Simulation summary

crystal	space group	system	theory	volume [Å³ per atom]	measured
HfTiS4	Pmn2_1, orthorhombic	-	LDA	20.2	-
Nb4Ta3Mo2	P-3m1, trigonal	-	r2SCAN	17.4	-
AgCuIn2Te4	I-4	at 2 GPa	r2SCAN+SOC	30.9	-
GaNbO4	F-43m, cubic	-	MACE-MPA-0 (machine-learned potential)	26.0	GaNbO4 (C2): volume 12.59 Å³/atom (diffraction)
Ag2CuSbTe4	I-42m, tetragonal	-	r2SCAN	31.3	-
TiNbTa4	F-43m, cubic	-	LDA	17.9	-
Cd5STe4	R3m, rhombohedral	-	rVV10	34.4	-
AuIrSe2	R-3m, rhombohedral	-	PET-OMat-S (machine-learned potential)	23.0	-
TiMo3Se2Te6	P3m1, trigonal	ε_[1-100] = +1%, uniaxial	rVV10	25.8	-
BeZnS2	P3m1, trigonal	ε_[1-100] = -1%, uniaxial	r2SCAN	16.9	-
In2SnS	I-42d, tetragonal	ε_[110] = +2.25%, uniaxial	HSE06	31.2	-
Ag2Ni3Sn2	R-3m, rhombohedral	-	AM05	15.3	-
Lu2NSeF	C2/m, monoclinic	-	r2SCAN+SOC	17.3	-
ZrSnGe2O8	Imm2	-	PET-MAD-S 1.6 (machine-learned potential)	10.9	-
MnSnBr6	R-3, rhombohedral	-	r2SCAN	28.9	-
ZnIn4N4S	R3m, rhombohedral	-	r2SCAN+SOC	16.3	-